Computed values

Calculations on tetragonal Zn3Sn3As4 (P-42m, No. 111) with DFT-PBE (remark: doubtful: it relaxed to a cell whose proportions differ from the given one's by over 8%) yield a volume per atom of 27 Å³ per atom.
Calculations on hexagonal W3Nb2C2N3 (P-6m2, No. 187) (+2% biaxial strain in the (0001) plane, other dimensions held) with DFT-r2SCAN yield an average nearest-neighbour interatomic distance of 2.207 Å, a shortest N–X distance (X in the first shell) of 2.203 Å and a maximum distance from N to its first-shell neighbors of 2.270 Å.
With Stillinger-Weber (force field), we obtain for a 2D sheet of tungsten disulphide (+3% biaxial strain in its plane) (remark: without LO-TO splitting) a highest optical phonon frequency at Γ of 487 cm⁻¹.
Calculations on monoclinic SnGe3Se4 (Pm, No. 6) (+3% biaxial strain in the (001) plane, other dimensions held) with rev-vdW-DF2 yield an average nearest-neighbour interatomic distance of 2.615 Å, a shortest Sn–X distance (X in the first shell) of 2.790 Å and a maximum distance from Sn to its first-shell neighbors of 2.810 Å.
Calculations on monoclinic CoHgAs2O7 (C2/c, No. 15) with PBE+U yield an E_f of -1.4 eV/atom.
With DFT-PBEsol, we obtain for PdAuGe2 (Pmn21) a volume per atom of 17 Å³ per atom.
In experiments on TaAs2 (C2/m), a = 9.329, b = 3.385, c = 7.753 Å (powder XRD, on the paper's own axes). In experiments on unstrained TaAs2 (NbAs2 type, C2/m), the density is 10.34 g/cm³ (X-ray density, X-ray diffraction). Calculations on monoclinic tantalum diarsenide (C2/m, No. 12) (-0.8% biaxial strain in the (010) plane) with DFT-PBEsol yield an a-axis length of 9.270 Å, a cell parameter along the b axis of 3.391 Å, a c-axis length of 7.693 Å, a mass density of 10.46 g/cm3, an average nearest-neighbour interatomic distance of 2.582 Å and a shortest Ta–X distance (X in the first shell) of 2.640 Å.
Calculations on tetragonal NiRuGe2 (P4/mmm, No. 123) (on the lattice of RuNiSi2) with DFT-PBEsol yield a density of states N(E) averaged over approximately EF ± 0.2 eV of 0.398 states/eV per atom, a ⟨vF⟩ of 4.912 10⁵ m/s, a ħω_p (directional average) of 5.643 eV, an ab-plane unscreened plasma frequency of 6.056 eV, a ħω_p,c of 4.710 eV and a mean ρ0 × λ over crystal directions of 10.71 10⁻¹⁶ Ω m².
In experiments on Ni (Fm-3m), the volume is 10.94 Å³/atom (293 K, diffraction). With PW91, we obtain for cubic nickel (Fm-3m, No. 225) a volume per atom of 11 Å³ per atom.
When CoSi (FeSi type, P213) is measured, the formation enthalpy is -24 kcal/mol. Calculations on hexagonal cobalt monosilicide (P63/mmc, No. 194) (started as wurtzite) with DFT (LDA) yield an E_f of 0.1 eV/atom.
Calculations on trigonal Mo3WHf2N6 (P3m1, No. 156) (at 3 GPa) with MACE-MPA-0 (machine-learned potential) yield a volume per atom of 11 Å³ per atom.
With DFT-PBEsol, we obtain for Ge3SiO8 (R-3) (remark: without LO-TO splitting) a highest optical phonon frequency at Γ of 737 cm⁻¹.
With SevenNet-0 (machine-learned potential), we obtain for HfNbCl6 (Fm-3m) a Hill shear modulus of 15.81 GPa, a polycrystalline Young's modulus (Hill) of 41.39 GPa, an elastic stiffness c11 of 93.05 GPa, an elastic stiffness c12 of 7.62 GPa, an elastic stiffness c44 of 6.91 GPa and a VRH Poisson's ratio of 0.309.
With DFT-PBEsol, we obtain for cubic Ti2SrPbO6 (Fm-3m, No. 225) a mass density of 6.762 g/cm3, an average nearest-neighbour interatomic distance of 2.117 Å, an a-axis length of 7.818 Å and an average of the 12 shortest interatomic distances from the Pb site of 2.764 Å.
With DFT-PBE, we obtain for tetragonal MoW2Ta2 (I4mm, No. 107) (+2% biaxial strain in the (001) plane) an a-axis length of 3.287 Å, a c-axis length of 15.93 Å, a mass density of 15.93 g/cm3, an average nearest-neighbour interatomic distance of 2.796 Å, a shortest Ta–X distance (X in the first shell) of 2.812 Å and a maximum distance from Ta to its first-shell neighbors of 3.287 Å.
Calculations on orthorhombic AlBAs2 (Amm2, No. 38) with PBE+D3(BJ) yield a volume per atom of 21 Å³ per atom.
Calculations on VWO5 (I4mm) (on the lattice of ZrWO5) with DFT-r2SCAN yield a density of states N(E) averaged over approximately EF ± 0.2 eV of 0.353 states/eV per atom, a degree of spin polarisation around EF of 99.98 % and a highest spin magnetic moment among all atomic sites of 1.079 μ_B.
With PET-OMat-S (machine-learned potential), we obtain for tetragonal GeSb2S2Te2 (I-4m2, No. 119) a volume per atom of 27 Å³ per atom.
Calculations on tetragonal SnGaTe2 (P4/mmm, No. 123) with PET-OMat-S (machine-learned potential) (remark: without LO-TO splitting) yield a highest optical phonon frequency at Γ of 82 cm⁻¹.
With DFT-PBE, we obtain for trigonal gadolinium oxyselenide (P-3m1, No. 164) (-2.4% uniaxial strain along [0001]) an average lateral strain of 0.689 %.
With DFT-r2SCAN, we obtain for monoclinic In2ScYN4 (Cm, No. 8) a me* of 0.18 m_e.
With DFT-PBE, we obtain for tetragonal CuRuTi2 (P4mm, No. 99) a volume per atom of 15 Å³ per atom.
With DFT-PBEsol, we obtain for monoclinic Pt2Co2SiTi3 (Pm, No. 6) an E_f of -0.7 eV/atom.
When Mg0.25Zn0.75O (alloy, wurtzite, P63mc) is measured, the band gap is 3.8 eV (film, 300 K, optical absorption). Calculations on trigonal Zn3MgO4 (P3m1, No. 156) with GW (G0W0 from PBE) yield a computed smallest direct gap of 2.536 eV.
With DFT-PBE, we obtain for cubic ZnMg3S4 (Pm-3m, No. 221) (-2.25% biaxial strain in the (001) plane) (remark: without LO-TO splitting) a highest optical phonon frequency at Γ of 348 cm⁻¹.
Calculations on tetragonal SnHfSi2O8 (I-4m2, No. 119) with DFT-PBE yield a harmonic mean of the directional hole effective masses of 2.398 m_e.
When unstrained HfS2 (1T octahedral layered, P-3m1) is measured, the band gap is 1.96 eV. With GW (G0W0 from LDA), we obtain for 1T-hafnium disulphide (P-3m1, No. 164) (+1.6% biaxial strain in the (0001) plane, other dimensions held) a computed Eg of 2.0 eV.
With PET-OMAD-S (machine-learned potential), we obtain for trigonal PbSi3Ge4 (P3m1, No. 156) (remark: without LO-TO splitting) a highest optical phonon frequency at Γ of 376 cm⁻¹.
Calculations on cubic rhenium ditelluride (Pa-3, No. 205) with DFT (LDA) (remark: doubtful) yield a density of states N(E) averaged over approximately EF ± 0.4 eV of 1.024 states/eV per atom.
Calculations on orthorhombic MoW3S8 (Imm2, No. 44) (+1.5% biaxial strain in the (010) plane) with PET-OMAD-S+D3(BJ) (machine-learned potential) yield an E_strained − E_unstrained of 7.143 meV atom⁻¹ and a mean biaxial stress (tension positive) of 4.507 GPa.
Calculations on tetragonal Hg4MgS5 (I-4m2, No. 119) with DFT-r2SCAN (remark: without LO-TO splitting) yield a highest optical phonon frequency at Γ of 344 cm⁻¹.
Calculations on rhombohedral HgCaMg2O4 (R3m, No. 160) (at 20 GPa) with DFT-HSE06 yield a computed smallest direct gap of 3.170 eV.